{"formula": "monoclinic Sr₆AsN", "sg": "C2/m, no. 12", "case": "ε = -3% along [100], all other strain components zero", "xc": "DFT (r2SCAN)", "remark": "without LO-TO splitting", "highest optical phonon frequency at Γ [cm⁻¹]": 304}
{"formula": "cubic CoSnSi", "sg": "F-43m, no. 216", "xc": "DFT (PBEsol)", "remark": "without LO-TO splitting", "highest optical phonon frequency at Γ [cm⁻¹]": 240}
{"formula": "tetragonal KHSe", "sg": "I4mm, no. 107", "xc": "vdW-DF2", "remark": "without LO-TO splitting", "highest optical phonon frequency at Γ [cm⁻¹]": 2269}
{"formula": "Cu5Ag3", "sg": "Amm2", "xc": "MACE-MPA-0 (machine-learned potential)", "remark": "without LO-TO splitting", "highest optical phonon frequency at Γ [cm⁻¹]": 205}
{"formula": "Ti3Co2Ir3", "sg": "P-62m", "case": "-1.2% uniaxial strain along [0001]", "xc": "DFT (PBEsol)", "remark": "without LO-TO splitting", "highest optical phonon frequency at Γ [cm⁻¹]": 282}
{"formula": "cubic TiNH", "sg": "F-43m, no. 216", "case": "strained +4.5% in shear between [001] and [110]", "xc": "HSE03", "remark": "without LO-TO splitting", "highest optical phonon frequency at Γ [cm⁻¹]": 1255}
{"formula": "tetragonal Li₂HgBr₄", "sg": "I-42m, no. 121", "case": "at p = 0.5 GPa", "xc": "DFT (PBEsol)", "remark": "without LO-TO splitting", "highest optical phonon frequency at Γ [cm⁻¹]": 332}
{"formula": "orthorhombic GeS", "xc": "r2SCAN+rVV10", "remark": "without LO-TO splitting", "highest optical phonon frequency at Γ [cm⁻¹]": 338}
{"formula": "tetragonal LaAg₂Al₂", "sg": "I4/mmm, no. 139", "case": "at p = 6 GPa", "xc": "HSEsol", "remark": "without LO-TO splitting", "highest optical phonon frequency at Γ [cm⁻¹]": 386}
{"formula": "orthorhombic ZrMoNiSi₃", "sg": "Amm2, no. 38", "case": "in the ZrHfNiSi₃ lattice", "xc": "hybrid DFT (HSE06)", "remark": "without LO-TO splitting", "highest optical phonon frequency at Γ [cm⁻¹]": 361}
{"formula": "orthorhombic YNiB₂", "sg": "Amm2, no. 38", "case": "at p = 4 GPa", "xc": "DFT (PBEsol)", "remark": "without LO-TO splitting", "highest optical phonon frequency at Γ [cm⁻¹]": 1030}
{"formula": "InTaO4", "sg": "Cmmm", "xc": "DFT (PBEsol)", "remark": "without LO-TO splitting", "highest optical phonon frequency at Γ [cm⁻¹]": 794, "experiment": "InTaO4 (P2/c): highest zone-centre phonon = 829 cm⁻¹ (powder, Raman scattering)"}
{"formula": "CsCl-type FeSi", "case": "(001) in-plane biaxial strain of +3%", "xc": "hybrid DFT (HSE06)", "remark": "without LO-TO splitting", "highest optical phonon frequency at Γ [cm⁻¹]": 289, "experiment": "unstrained FeSi (cubic B20, P213): highest zone-centre phonon = 454 cm⁻¹ (single crystal, 4 K, far-infrared reflectivity)"}
{"formula": "hexagonal MoReSi", "sg": "P-62m, no. 189", "xc": "DFT (PBEsol)", "remark": "without LO-TO splitting", "highest optical phonon frequency at Γ [cm⁻¹]": 399}
{"formula": "WMo3SSe7", "sg": "P3m1", "case": "at 3 GPa", "xc": "GFN1-xTB (tight binding)", "remark": "without LO-TO splitting", "highest optical phonon frequency at Γ [cm⁻¹]": 370}
{"formula": "trigonal Cd₃ZnS₃Te", "sg": "P3m1, no. 156", "xc": "Stillinger-Weber (force field)", "remark": "without LO-TO splitting", "highest optical phonon frequency at Γ [cm⁻¹]": 439}